DFT results

Mg2HfTiO6 (Fm-3m) was studied in DFT (LDA), where its calculated smallest direct gap equals 1.206 eV.

Within DFT (PBE), La4N3F3 (P2/m) ((001) plane strained biaxially by -4.5%, remaining dimensions unchanged) is found to have a hole mass (harmonic mean over directions) of 1.069 m_e, an energy relative to the unstrained cell of 46.20 meV/atom and a mean in-plane stress, positive in tension of -10.12 GPa.

Within DFT (PBE), ScInAlN3 (P3m1) (-2.25% biaxial strain in the (10-10) plane) is found to have a mean electron effective mass of 0.53 m_e.

Within PET-OMAD-S+D3(BJ) (machine-learned potential), WMo2S6 (P3m1) (+2% axial strain along [11-20] at fixed cross-section) is found to have an energy relative to the unstrained cell of 4.884 meV/atom and a uniaxial stress, positive in tension of 4.786 GPa.

Within DFT (PBE), In3Cu5O4 (C2) (+2.25% biaxial strain in the (100) plane) is found to have a lattice constant a of 6.099 Å, a lattice constant b of 7.564 Å, a lattice constant c of 9.425 Å, a density of 5.595 g/cm³, a mean distance to the nearest neighbour of 1.988 Å and a shortest distance from Cu to its first shell of neighbours of 1.841 Å.

HfTiSi2 (Pmc21) (-1.5% biaxial strain in the (001) plane) was studied in DFT (PBE), where its calculated band gap equals 0.00 eV.

Zr2PbSiO8 (I-4) was studied in DFT (PBEsol) (remark: doubtful: it includes the strain energy of another functional's geometry), where its formation energy equals -2.68 eV/atom.

W3MoSSe7 (P3m1) (under biaxial strain of +1% in the (0001) plane) was studied in rev-vdW-DF2, where its mean electron effective mass equals 0.48 m_e.

La2ScAlO6 (P4/mmm) (P = 5 GPa) was studied in DFT (PBE), where its lattice constant a equals 3.937 Å, its lattice constant c equals 7.738 Å, its density equals 6.171 g/cm³ and its mean distance to the nearest neighbour equals 2.071 Å.

NbWMo2S8 (P3m1) was studied in GFN1-xTB (tight binding), where its volume equals 17.2 Å³/atom.

In4Se3S (R3m) was studied in PBE+D3(BJ), where its formation energy equals -0.50 eV/atom.

InBN2 (Cm) (uniaxial strain ∥ [010]: +1%) was studied in DFT (r2SCAN), where its lattice constant a equals 12.96 Å, its lattice constant b equals 2.805 Å, its lattice constant c equals 5.306 Å, its density equals 5.585 g/cm³, its mean distance to the nearest neighbour equals 1.652 Å and its shortest distance from N to its first shell of neighbours equals 1.469 Å.

Within PET-OMat-S (machine-learned potential), Pt2NCl (P-4m2) (under biaxial strain of +1.6% in the (001) plane) is found to have a volume of 16.0 Å³/atom.

Fe2Pt3PdNi2 (Pmm2) was studied in DFT (PBE), where its density equals 13.95 g/cm³, its mean distance to the nearest neighbour equals 2.629 Å, its lattice constant a equals 3.786 Å, its lattice constant b equals 3.825 Å, its lattice constant c equals 7.570 Å and its mean distance from the Pt site to its 12 nearest neighbours equals 2.700 Å.

TiSn (P-3m1) was studied in PET-OMat-S (machine-learned potential), where its volume equals 24.5 Å³/atom.

When unstrained GaN (sphalerite, F-43m) is measured, the refractive index is 2.3 (298 K, average between LO phonon and gap (n infinity)). When unstrained GaN (zincblende, F-43m) is measured, the electronic permittivity is 5.3 (300 K). Within PBE+D3(BJ), zinc-blende GaN (F-43m) (under biaxial strain of +1.5% in the (001) plane) is found to have a mean electronic relative permittivity of 6.230 and a long-wavelength refractive index (mean over directions) of 2.496.

HgZnSeTe (R3m) (uniaxial strain ∥ [0001]: -3%) was studied in Stillinger-Weber (force field) (remark: without LO-TO splitting), where its highest zone-center phonon frequency equals 293 cm-1.

Within HSE06@PBE, RbAu2Br3 (Cmcm) (lattice parameters set to CsAu2Br3 values) is found to have a calculated smallest direct gap of 2.372 eV.

Measurements on TiO2 (P42/mnm) find a volume of 10.40 Å³/atom (diffraction). TiO2 (P3221) was studied in DFT (PBEsol), where its volume equals 19.7 Å³/atom.

Mo3ReS8 (P-6m2) (P = 1.5 GPa) was studied in PBE+D3(BJ), where its volume equals 16.7 Å³/atom.

Within DFT (r2SCAN), Cd5Ge3O8 (Cm) (remark: doubtful: the gap is so narrow that the bands may be crossed or inverted) is found to have a calculated band gap of 0.13 eV.

BaCaMn2O6 (Fm-3m) was studied in DFT (PBEsol) (remark: not the ground state), where its largest spin moment on one atom equals 2.664 μB.

In3GaYN5 (R3m) was studied in PET-OMat-S (machine-learned potential) (remark: without LO-TO splitting), where its highest zone-center phonon frequency equals 633 cm-1.

Within DFT (PBEsol), Fe4GeSi3 (R3) ((0001) plane strained biaxially by +2%, remaining dimensions unchanged) (remark: doubtful: the gap is so narrow that the bands may be crossed or inverted) is found to have a calculated smallest direct gap of 0.133 eV.